First-principles data

[HSE] rhombohedral ordered Ba0.9375Ca0.0625Zr0.25Ti0.75O3 in R3m: formation energy = -3.27 eV per atom
[GGA-PBEsol] monoclinic ScZr5N6 in C2/m, dilute solid solution of platinum: heat of solution of Pt = 2.55 eV, heat of solution of Pt at saturation = 3.42 eV, change of volume by one atom of Pt = 16.7 Å³
[GGA-PBEsol] La2Zn5In in Amm2: formation energy = -0.37 eV per atom
[HSE] triclinic Gd8CoAl7O24 in P-1: magnetic moment = 0.00 μB per atom
[the study of adsorption in HSE06 (starting from r2SCAN's structures)] trigonal Co2AlSi2 in P-3m1, (0001) surface plane: adsorption energy of H by HSE06 = -0.389 eV, adsorption energy of CO by HSE06 = -1.09 eV, adsorption energy of H less that of CO by HSE06 = 0.71 eV
[G0W0 from r2SCAN] β-magnesium molybdate, start: r²SCAN: least direct gap by G0W0 from r2SCAN = 6.55 eV, excess of the least direct gap over the band gap by G0W0 from r2SCAN = 0.04 eV; vs experiment: optical gap 4.97 eV (the energy at which the edge's Urbach tails converge, from 100 to 500 K, by optical absorption, on a single crystal)
[PBE0] tetragonal BaAg7Au8F32 in I422: calculated band gap = 0.00 eV
[r²SCAN] HfCoGa in P-62m: calculated band gap = 0.00 eV
[HSE06+D3] tetragonal AgZnGaS3 in I-42d: volume = 20.3 Å³ per atom
[r²SCAN] orthorhombic Na2PdO2 in Immm: shear modulus = 28 GPa, Young's modulus = 75 GPa
[r2SCANh] trigonal Sr24BiSb7(BO3)8 in P-3m1: volume = 21.1 Å³ per atom
[r2SCAN+rVV10] triclinic ordered Ag2Te0.5Se2.5 in P-1: formation energy = -0.03 eV per atom
[r2SCAN+rVV10] La9InTe14 in P1, (1-10) surface (remark: may be polar): surface energy = 0.56 J/m²
[DD-r2SCANH with spin-orbit coupling] orthorhombic BaLaCuS3 in Cmcm: excess of the least direct gap over the band gap by DD-r2SCANH = 0.22 eV
[r²SCAN] Ba3Y2F12 in P4/mbm: magnetic moment = 0.00 μB per atom
[r²SCAN] rhombohedral Ti5CN4 in R-3m: shear modulus = 205 GPa, Young's modulus = 497 GPa; vs experiment: Ti5CN4 (alloy, Fm-3m): Young's modulus 451 GPa (298 K, sound velocity)
[r2SCAN, harmonic] orthorhombic Y2Ga3Si in Pmm2: lowest optical phonon at Γ (negative if imaginary) by r2SCAN = 34 cm⁻¹, highest phonon at Γ without the LO shift by r2SCAN = 382 cm⁻¹, lowest phonon among the waves that double the cell (negative if imaginary) by r2SCAN = 37 cm⁻¹, most imaginary phonon (negative, or 0 if there is none) by r2SCAN = 0 cm⁻¹, top of the phonon spectrum by r2SCAN = 382 cm⁻¹, mean phonon frequency by r2SCAN = 174 cm⁻¹
[RPBE] B1 thorium monoarsenide, (100) surface plane, slab: large: adsorption energy of O by RPBE = -1.109 eV
[HSE06, as a correction to r2SCAN] tetragonal BaS3 (barium trisulfide) in P-42_1m, (100) surface plane: ionisation energy by HSE06 = 5.92 eV, electron affinity by HSE06 = 3.43 eV
[HSE] rhombohedral Zr8O2N3 in R-3m: formation energy = -1.67 eV per atom
[spin-polarised G0W0 from HSE06 (with r2SCAN+U's spin-orbit coupling added)] rhombohedral RbCrF6 in R-3, start: HSE06: band gap by G0W0 from HSE06 with spin-orbit coupling = 4.05 eV, splitting of the conduction edge between the spins by G0W0 from HSE06 with spin-orbit coupling = 0.00 eV, margin from the conduction edge up to the lowest empty d level by G0W0 from HSE06 with spin-orbit coupling = 0.00 eV
[r²SCAN] orthorhombic NbNi4 in Imma, (100) surface plane, treated as non-magnetic: work function = 4.69 eV
[r²SCAN] cubic Bi3Ru3O11 in Pn-3: formation energy = -1.24 eV per atom
[RPA on RPBE's orbitals, for r2SCAN's lowest face] antifluorite dilithium oxide: surface energy by the RPA = 0.65 J/m²